Al9CaY2 (space group R-3m) | revTPSS (remark: doubtful: it includes the strain energy of another functional's geometry) | enthalpy of formation -0.34 eV/atom
ZrCuGe (space group P63/mmc) | HISS | lowest zone-center optical phonon frequency (negative if imaginary) 79.06 cm⁻¹
SrSiF6 (space group R-3) | RPA@r2SCAN | enthalpy of formation -3.72 eV/atom
ordered Sn0.25Si0.75 (space group P3m1), in the unit cell of GeSi3 | r2SCAN meta-GGA | lowest zone-center optical phonon frequency (negative if imaginary) 33.62 cm⁻¹
Ba3In2O6 (space group I4/mmm), +2% biaxial strain in (110), no Poisson relaxation | vdW-DF-C09 | calculated direct gap E_g,dir 1.184 eV
Be2Zn2TeS3 (space group Cm) | TPSSh | calculated bandgap energy 2.83 eV
Br6InRbSn (space group P312) | DFT (PBEsol) | mean high-frequency relative permittivity 3.566 | mean long-wavelength refractive index 1.888
bcc vanadium, uniaxial [111] strain of +0.75% | PET-OMAD-S (machine-learned potential) | mean atomic volume 12.9 Å³ per atom [experiment: unstrained V (Im-3m): volume 13.85 Å³/atom (300 K, diffraction)]